Task: estimate the r²SCAN result for TiMoN2 [P3m1].
Answer: formation enthalpy -0.95 eV atom⁻¹

Task: estimate the AM05 result for rhombohedral BaTiO3 [R3m].
Answer: electron effective mass m* 1.22 m0
Experimentally, BaTiO3 (P4mm) has an electron mass of 6.5 m_e (n-type).

Task: estimate the GFN1-xTB (tight binding) result for GeSi7C8 [#156] (under uniaxial strain of -0.75% in the [0001] direction).
Answer: electron effective mass m* 0.60 m0

Task: estimate the MACE-MPA-0 (machine-learned potential) result for AgInSn [#107].
Answer: elastic stiffness coefficient c11 65.91 GPa, elastic stiffness coefficient c12 40.60 GPa, elastic stiffness coefficient c13 37.60 GPa, elastic stiffness coefficient c33 54.19 GPa and elastic stiffness coefficient c44 -1.49 GPa

Q: What does PET-OMAD-S (machine-learned potential) give for Nb4AlTe8 [#216] ((111) in-plane biaxial strain of -1.5%)?
A: The strain energy per atom is 3.683 meV per atom and the mean in-plane stress (negative in compression) is -1.575 GPa.

Task: estimate the PBEsol result for Ba2HfZrO6 [P4/mmm] (-0.5% uniaxial strain along [110]).
Answer: static dielectric constant 53.1

Q: What does SevenNet-0 (machine-learned potential) give for InBaH3 [#221]?
A: The softest optical mode frequency at q = 0 (negative if unstable) is -350.0 cm-1.

Task: estimate the MACE-MPA-0 (machine-learned potential) result for FeCrB7C [Pm].
Answer: cell volume per atom 7.1 Å^3/atom

Q: What does PBE give for hcp Co [#194]?
A: The cell volume per atom is 10.9 Å^3/atom.
In the lab, it shows a volume of 11.07 Å³/atom (diffraction).

Q: What does PBEsol give for Sn2Pb3Si3 [#156]?
A: The cell volume per atom is 30.6 Å^3/atom.

Task: estimate the GFN1-xTB (tight binding) result for SiC [P-6m2].
Answer: N(E) within ~0.2 eV of EF 0.402 states/eV per atom, average electron speed at the Fermi level 5.720 10⁵ m/s and total energy with respect to the P3m1 structure 1356 meV per atom

Task: estimate the PBEsol result for HfNb5CN5 [#156].
Answer: N(E) within ~0.4 eV of EF 0.407 states/eV per atom

Task: estimate the PBE result for KInBrI [#160] (external pressure of 1.5 GPa).
Answer: unit-cell parameter a 4.737 Å, unit-cell edge length c 23.34 Å, density 3.962 g/cm^3, average nearest-neighbour interatomic distance 3.301 Å and average In-site bond length (6 nearest neighbors) 3.365 Å

Task: estimate the PBEsol result for SrScGeH [#187].
Answer: Voigt–Reuss–Hill shear modulus 30.74 GPa, Hill-averaged Young's modulus 77.62 GPa, ν (Hill average) 0.263, longitudinal sound velocity vl (polycrystalline) 4.753 km/s, aggregate shear-wave velocity VS 2.697 km/s and elastic Debye temperature θD 327.5 K

Task: estimate the AM05 result for Zr6NbN7 [#166].
Answer: N(E) within ~0.4 eV of EF 0.328 states/eV per atom

Task: estimate the r²SCAN result for Cs [#229].
Answer: cell volume per atom 122.0 Å^3/atom
As measured, it has a volume of 111.66 Å³/atom (78 K, diffraction).

Task: estimate the PBEsol result for Ca2RuPbO6 [P4/mmm].
Answer: density 6.023 g/cm^3, average nearest-neighbour interatomic distance 2.131 Å, unit-cell parameter a 4.036 Å, unit-cell edge length c 8.199 Å and average Ca-site bond length (12 nearest neighbors) 2.872 Å

Q: What does PBE give for Ge5C7 [#156]?
A: The cell volume per atom is 11.7 Å^3/atom.

Task: estimate the PBEsol result for RuCo [P3m1] (-2% biaxial strain in the (0001) plane).
Answer: unit-cell parameter a 2.562 Å, unit-cell edge length c 16.34 Å, density 11.44 g/cm^3, average nearest-neighbour interatomic distance 2.497 Å, minimum distance from Co to its nearest neighbors 2.424 Å and largest Co–ligand distance in the first coordination shell 2.562 Å

Task: estimate the PBEsol+U result for Zn2Ni3O5 [#166] (ferromagnetic order).
Answer: magnetization M 0.60 μB/atom

Task: estimate the vdW-DF-cx result for La2CrVO6 [P4/mmm].
Answer: magnetization M 0.46 μB/atom

Q: What does PBEsol give for Li3SbNi2O6 [C2/c]?
A: The magnetization M is 0.33 μB/atom.

Task: estimate the r²SCAN result for PbGe [I-4m2].
Answer: formation enthalpy 0.34 eV atom⁻¹

Q: What does r²SCAN+rVV10 give for GeZrN2 [#166]?
A: The Voigt–Reuss–Hill shear modulus is 101.9 GPa, the Hill-averaged Young's modulus is 254.2 GPa, the elastic stiffness coefficient c11 is 323.9 GPa, the elastic stiffness coefficient c12 is 84.65 GPa, the elastic stiffness coefficient c13 is 86.79 GPa and the elastic stiffness coefficient c33 is 344.8 GPa.